Benchmark for Rb2Pt3S4 (Fmmm)

### Volume
| source | value | notes |
|---|---|---|
| LDA | 23.19 Å³/atom | calculated |
| optB88-vdW | 24.67 Å³/atom | calculated |
| HSE06 | 25.91 Å³/atom | calculated |
| RPBE | 28.69 Å³/atom | calculated |
| r2SCAN | 25.4 Å³/atom | calculated |
| r2SCAN+rVV10 | 24.41 Å³/atom | calculated |
| PBEsol | 24.68 Å³/atom | calculated |
| CHGNet 0.3.0 (machine-learned potential) | 26.67 Å³/atom | calculated |
| HSEsol | 24.76 Å³/atom | calculated |
| PBE | 26.59 Å³/atom | calculated |
| PET-OMat-S (machine-learned potential) | 26.55 Å³/atom | calculated |
| WC | 24.66 Å³/atom | calculated |
| SevenNet-0 (machine-learned potential) | 26.98 Å³/atom | calculated |
| the RPA on the volume (on PBEsol's orbitals) | 24.36 Å³/atom | calculated |
| experiment | 25.59 Å³/atom | diffraction |